Computed values

| compound | space group | system | method | result | experiment |
|---|---|---|---|---|---|
| Co4PtNi2Al | R-3m | - | GGA-PBEsol | lattice parameter a 4.001 angstrom; unit-cell edge length c 19.68 angstrom; mass per unit volume 10.50 g/cm^3; average nearest-neighbor distance 2.395 angstrom | - |
| Pb$_2$SnNb$_3$O$_9$ | No. 123 | - | GGA-PBEsol | lattice parameter a 4.032 angstrom; unit-cell edge length c 12.09 angstrom; mass per unit volume 8.075 g/cm^3; average nearest-neighbor distance 2.179 angstrom; shortest Nb nearest-neighbour distance 2.006 angstrom; d$_{max}$ from Nb to its first coordination shell 2.024 angstrom | - |
| gallium sesquisulfide | No. 167 | - | GGA-PBE | lattice parameter a 6.209 angstrom; unit-cell edge length c 16.82 angstrom; mass per unit volume 4.182 g/cm^3; average nearest-neighbor distance 2.414 angstrom; shortest Ga nearest-neighbour distance 2.414 angstrom; d$_{max}$ from Ga to its first coordination shell 2.567 angstrom | Ga2S3 (Cc): density 3.7 g/cm³ |
| TiMo3Se4Te4 | P3m1 | - | PBE+D3(BJ) | lattice parameter a 3.408 angstrom; unit-cell edge length c 26.30 angstrom; mass per unit volume 7.294 g/cm^3; average nearest-neighbor distance 2.612 angstrom; shortest Se nearest-neighbour distance 2.509 angstrom; d$_{max}$ from Se to its first coordination shell 2.556 angstrom | - |
| Ta$_3$TiSi$_8$ | No. 21 | uniaxial strain ε = -1.2% along [010] | r²SCAN | lattice parameter a 8.429 angstrom; cell parameter along the b axis 8.514 angstrom; unit-cell edge length c 4.790 angstrom; mass per unit volume 7.878 g/cm^3; average nearest-neighbor distance 2.513 angstrom; shortest Si nearest-neighbour distance 2.477 angstrom | - |
| Ag$_5$F$_3$I$_2$ | No. 71 | - | PBE+D3(BJ) | lattice parameter a 3.985 angstrom; cell parameter along the b axis 5.411 angstrom; unit-cell edge length c 17.93 angstrom; mass per unit volume 7.303 g/cm^3; average nearest-neighbor distance 2.520 angstrom; shortest F nearest-neighbour distance 2.348 angstrom | - |
| Sn$_2$OF$_2$ | No. 12 | (001)-plane biaxial strain: +1% | rev-vdW-DF2 | lattice parameter a 9.302 angstrom; cell parameter along the b axis 7.986 angstrom; unit-cell edge length c 5.140 angstrom; mass per unit volume 5.118 g/cm^3; average nearest-neighbor distance 2.134 angstrom; shortest O nearest-neighbour distance 2.079 angstrom | Sn2OF2 (C2/m): a = 9.296, b = 8.076, c = 5.074 Å (diffraction structure determination, on the paper's own axes); unstrained Sn2OF2 (C2/m): density 5.11 g/cm³ (single crystal, measured density) |
| AgCu4NiSn2 | R3m | at 4 GPa | GGA-PBEsol | lattice parameter a 4.286 angstrom; unit-cell edge length c 21.09 angstrom; mass per unit volume 9.771 g/cm^3; average nearest-neighbor distance 2.550 angstrom; shortest Ni nearest-neighbour distance 2.467 angstrom; d$_{max}$ from Ni to its first coordination shell 2.619 angstrom | - |
| ordered BaZr$_{0.5}$Ti$_{0.5}$Se$_3$ | No. 164 | at a pressure of 4.5 GPa | GGA-PBEsol | lattice parameter a 6.831 angstrom; unit-cell edge length c 5.950 angstrom; mass per unit volume 6.130 g/cm^3; average nearest-neighbor distance 2.721 angstrom; shortest Zr nearest-neighbour distance 2.620 angstrom; d$_{max}$ from Zr to its first coordination shell 2.620 angstrom | - |
| InPbS | No. 166 | at a pressure of 3 GPa | rev-vdW-DF2 | lattice parameter a 3.658 angstrom; unit-cell edge length c 41.80 angstrom; mass per unit volume 7.285 g/cm^3; average nearest-neighbor distance 2.656 angstrom; shortest Pb nearest-neighbour distance 2.975 angstrom; d$_{max}$ from Pb to its first coordination shell 2.975 angstrom | - |
| Nb2CN | Pmmn | +1% uniaxial strain along [001] | GGA-PBEsol | lattice parameter a 3.111 angstrom; cell parameter along the b axis 4.393 angstrom; unit-cell edge length c 6.337 angstrom; mass per unit volume 8.121 g/cm^3; average nearest-neighbor distance 2.184 angstrom; shortest Nb nearest-neighbour distance 2.180 angstrom | - |
| AsGa$_2$AlN$_4$ | No. 115 | - | GGA-PBEsol | lattice parameter a 3.217 angstrom; unit-cell edge length c 9.366 angstrom; mass per unit volume 5.095 g/cm^3; average nearest-neighbor distance 1.960 angstrom; shortest As nearest-neighbour distance 2.151 angstrom; d$_{max}$ from As to its first coordination shell 2.151 angstrom | - |
| Nb$_2$VN$_3$ | No. 187 | - | DFT-LDA | lattice parameter a 2.858 angstrom; unit-cell edge length c 8.291 angstrom; mass per unit volume 7.891 g/cm^3; average nearest-neighbor distance 2.136 angstrom; shortest V nearest-neighbour distance 2.085 angstrom; d$_{max}$ from V to its first coordination shell 2.085 angstrom | - |
| FeCoO$_2$ | No. 156 | uniaxial strain ε = +0.75% along [0001] | GGA-PBEsol | lattice parameter a 3.047 angstrom; unit-cell edge length c 13.99 angstrom; mass per unit volume 6.503 g/cm^3; average nearest-neighbor distance 2.101 angstrom; shortest Co nearest-neighbour distance 2.089 angstrom; d$_{max}$ from Co to its first coordination shell 2.123 angstrom | - |
| CsCrP$_2$Se$_7$ | No. 5 | uniaxial strain ε = +0.5% along [100] | GGA-PBE | lattice parameter a 9.274 angstrom; cell parameter along the b axis 10.28 angstrom; unit-cell edge length c 7.437 angstrom; mass per unit volume 3.787 g/cm^3; average nearest-neighbor distance 2.396 angstrom; shortest Cr nearest-neighbour distance 2.540 angstrom | - |
| ordered In$_{0.5}$GaAl$_{0.5}$O$_3$ | No. 8 | - | GGA-PBE | lattice parameter a 12.52 angstrom; cell parameter along the b axis 3.130 angstrom; unit-cell edge length c 6.067 angstrom; mass per unit volume 5.421 g/cm^3; average nearest-neighbor distance 1.898 angstrom; angle β between the conventional lattice vectors a and c 103.7 deg | - |
| HfZr2O6 | C2 | +1.2% uniaxial strain along [100] | GGA-PBEsol | lattice parameter a 10.79 angstrom; cell parameter along the b axis 6.170 angstrom; unit-cell edge length c 6.737 angstrom; mass per unit volume 3.382 g/cm^3; average nearest-neighbor distance 1.946 angstrom; shortest O nearest-neighbour distance 1.939 angstrom | - |
| TiMoN | No. 119 | - | GGA-PBEsol | lattice parameter a 4.204 angstrom; unit-cell edge length c 7.950 angstrom; mass per unit volume 7.462 g/cm^3; average nearest-neighbor distance 2.062 angstrom; shortest Mo nearest-neighbour distance 2.056 angstrom; d$_{max}$ from Mo to its first coordination shell 2.103 angstrom | - |
| lithium zinc thiophosphate | No. 82 | at a pressure of 0.5 GPa | GGA-PBE | lattice parameter a 5.780 angstrom; unit-cell edge length c 9.057 angstrom; mass per unit volume 2.541 g/cm^3; average nearest-neighbor distance 2.159 angstrom; shortest S nearest-neighbour distance 2.065 angstrom; d$_{max}$ from S to its first coordination shell 2.065 angstrom | LiZnPS4 (I-4) at ambient pressure: a = 5.738, c = 8.914 Å (diffraction) |
| antiperovskite Co$_3$ZnN | - | treated as non-magnetic | GGA-PBE | lattice parameter a 3.718 angstrom; mass per unit volume 8.280 g/cm^3; average nearest-neighbor distance 2.013 angstrom | Co3ZnN (Pm-3m): a = 3.764 Å |
| Mn$_3$NiP$_4$O$_{16}$ | No. 6 | - | PBE+U | lattice parameter a 4.847 angstrom; cell parameter along the b axis 5.926 angstrom; unit-cell edge length c 9.828 angstrom; angle β between the conventional lattice vectors a and c 90.10 deg | - |
| AgAlMo2O8 | P-3m1 | pressure: 1.5 GPa | GGA-PBEsol | lattice parameter a 5.543 angstrom; unit-cell edge length c 6.140 angstrom; mass per unit volume 4.621 g/cm^3; average nearest-neighbor distance 1.828 angstrom; avg. NN distance at the Ag site (6 neighbors) 2.469 angstrom | - |
| ordered Si$_{0.5}$Sn$_{0.5}$ | No. 156 | - | GGA-PBEsol | lattice parameter a 4.241 angstrom; unit-cell edge length c 10.36 angstrom; mass per unit volume 4.532 g/cm^3; average nearest-neighbor distance 2.512 angstrom; shortest interatomic distance involving Sn 2.596 angstrom | - |
| SnCdSe2 | - | sheet | r²SCAN | lattice parameter a 4.027 angstrom; cell parameter along the b axis 11.20 angstrom; average nearest-neighbor distance 2.629 angstrom; vertical distance between the top and bottom atoms 3.373 angstrom | - |